First-principles data

HLE17 gives α-Cs3Sb2Cl9 (P321) (on the r2SCAN+rVV10 structure) a computed smallest direct band-gap energy Eg,dir of 2.99 eV. When Cs3Sb2Cl9 (orthorhombic beta phase, Pnma) is measured, the optical gap is 2.86 eV (UV-vis absorption).

HSE06+D3 predicts that α-arsenic telluride (C2/m, No. 12) has an isotropic shear modulus of 30.3 GPa, an isotropic Young's modulus of 72.4 GPa, a ν (polycrystalline) of 0.194, a C11 of 72.3 GPa, a C12 of 9.9 GPa and a C13 of 15.0 GPa.

revPBE gives AlB2-type zirconium diboride a lattice parameter a of 3.183 angstrom and a c-axis length of 3.555 angstrom. Experimentally, it has a = 3.168, c = 3.523 Å (hexagonal).

DFT (PBEsol) gives Na2Ti2As2O (I4/mmm) a formation enthalpy of -1.28 eV/atom.

DFT (PBEsol) predicts that B2 NiGa (Pm-3m, No. 221) has a lattice parameter a of 2.875 angstrom. Experiment gives it a = 2.879 Å (β, CsCl type).

PBE+D3 gives half-Heusler MnIrSn a mean atomic volume of 18.8 A^3/atom. Measurements on it find a volume of 19.69 Å³/atom (diffraction).

DFT (PBEsol) gives fangite (Tl3AsS4) a mean atomic volume of 26.6 A^3/atom. Experiment gives it a volume of 27.39 Å³/atom (diffraction).

DFT (r2SCAN) predicts that monoclinic potassium hexafluoroyttrate (remark: the highest of several in any direction) has a Γ-point LO phonon wavenumber of 470 cm⁻¹.